Calculated properties

DFT (LDA) run on hexagonal dirubidium telluride (No. 194) finished: V/N = 38.2 Å³ per atom
DFT (LDA) run on SrHF (F-43m) finished: V/N = 15.2 Å³ per atom
DFT (LDA) run on AlPO4 (I-4), -2.25% biaxial strain in the (001) plane finished: V/N = 13.9 Å³ per atom [experiment: unstrained AlPO4 (I-4): volume 12.94 Å³/atom (diffraction)]
DFT-PBEsol run on tetragonal Pb2FeNbO6 (No. 123), uniaxial [001] strain of +0.8% finished: V/N = 12.4 Å³ per atom
DFT-PBE run on TiMoC (I-4m2), -0.5% biaxial strain in the (001) plane finished: V/N = 12.9 Å³ per atom
PET-OMat-S (machine-learned potential) run on cubic nickel monoarsenide (No. 225) finished: V/N = 14.9 Å³ per atom [experiment: NiAs (P63/mmc): volume 14.07 Å³/atom (diffraction)]
rVV10 run on rhombohedral GeAs2S2Te2 (No. 160) finished: V/N = 24.8 Å³ per atom
Stillinger-Weber (force field) run on trigonal ordered HgS0.5Se0.5 (No. 156), uniaxial [0001] strain of -1% finished: V/N = 26.5 Å³ per atom
SevenNet-l3i5 (machine-learned potential) run on paraelectric lithium metaniobate finished: V/N = 11.1 Å³ per atom [experiment: volume 10.29 Å³/atom (diffraction)]
rVV10 run on GeSb2S4 (R3m), at 6 GPa finished: V/N = 21.7 Å³ per atom
DFT-PBEsol run on B3 hafnium(III) nitride, -1% (110) biaxial strain finished: V/N = 14.4 Å³ per atom [experiment: unstrained HfN (Fm-3m): volume 11.53 Å³/atom (diffraction)]
AM05 run on orthorhombic Hg3AsBi (No. 67) (remark: doubtful: it relaxed to a cell whose proportions differ from the given one's by over 8%) finished: V/N = 25.9 Å³ per atom
DFT-PBE run on triclinic cadmium indium telluride (No. 1) finished: V/N = 37.2 Å³ per atom [experiment: CdIn2Te4 (I-4): volume 34.10 Å³/atom (diffraction)]
DFT-r2SCAN run on Ti6GaSb (P-6m2), at 7.5 GPa finished: V/N = 16.1 Å³ per atom
DFT-PBEsol run on tetragonal Li5FBr4 (No. 139) finished: V/N = 19.1 Å³ per atom
SevenNet-0+D3(BJ) (machine-learned potential) run on orthorhombic ordered Cd0.25Zn0.75S0.5Se0.5 (No. 35), +0.8% (100) biaxial strain finished: V/N = 22.6 Å³ per atom
PET-OMAD-S (machine-learned potential) run on copper finished: V/N = 11.3 Å³ per atom [experiment: volume 11.81 Å³/atom (diffraction)]
RPBE run on rutile VO2 (P42/mnm) finished: V/N = 10.3 Å³ per atom [experiment: volume 9.77 Å³/atom (diffraction)]
PET-MAD-S 1.6 (machine-learned potential) run on monoclinic HgZn5Te6 (No. 8) finished: V/N = 29.6 Å³ per atom
DFT-r2SCAN run on triclinic ordered CdSi0.75Ge0.25N2 (No. 1) finished: V/N = 12.2 Å³ per atom
MACE-MPA-0 (machine-learned potential) run on trigonal Pt2Al3 (No. 164), pressure: 5 GPa finished: V/N = 15.7 Å³ per atom
DFT-r2SCAN run on orthorhombic ordered Cd0.25Zn0.75S0.5Te0.5 (No. 35) finished: V/N = 25.3 Å³ per atom
SevenNet-l3i5 (machine-learned potential) run on BaAl2TiO6 (R32) finished: V/N = 11.1 Å³ per atom
MACE-MPA-0 (machine-learned potential) run on orthorhombic zirconium orthogermanate (No. 26) finished: V/N = 12.1 Å³ per atom [experiment: ZrGeO4 (I41/a): volume 10.41 Å³/atom (diffraction)]